Simulation summary

formula; symmetry; case; method; mean atomic volume [Å³ per atom]; experiment
monoclinic CoPtSi2; P21; (010) in-plane biaxial strain of +0.75%; PBEsol; 12.6; -
orthorhombic Ta2Si3C2Ge3; Imm2; -; PBE; 16.3; -
rhombohedral AgBiO3; R-3; -; PET-OMAD-S (machine-learned potential); 14.5; volume = 14.81 Å³/atom (diffraction)
α-quartz GeO2; P3121; +2.4% biaxial strain in the (0001) plane; LDA; 13.4; unstrained GeO2 (P3221): volume = 13.53 Å³/atom (diffraction)
triclinic CsMnMo2O8; P-1; -; PBE+U; 20.1; -
CuPt-ordered InGaSb2; -; (0001) in-plane biaxial strain of -1%; PBEsol; 31.1; -
rhombohedral Bi2S3; R-3m; -; r2SCAN+D4; 26.3; Bi2S3 (Pnma): volume = 25.35 Å³/atom (diffraction)
rhombohedral Zn2SnGeO6; R3; -; r²SCAN; 10.4; -
rhombohedral HfWTi3C5; R3m; -; PET-OMAD-S (machine-learned potential); 10.4; -
zinc-blende HgSe; F-43m; +0.75% biaxial strain in the (001) plane; PBEsol; 29.1; unstrained HgSe (F-43m): volume = 28.15 Å³/atom (diffraction)
rhombohedral Al5BN6; R3; under uniaxial strain of +1.2% in the [0001] direction; PET-MAD-S 1.6+D3(BJ) (machine-learned potential); 9.5; -
tetragonal Bi2RuAlO6; P4/mmm; -; SevenNet-l3i5 (machine-learned potential); 11.7; -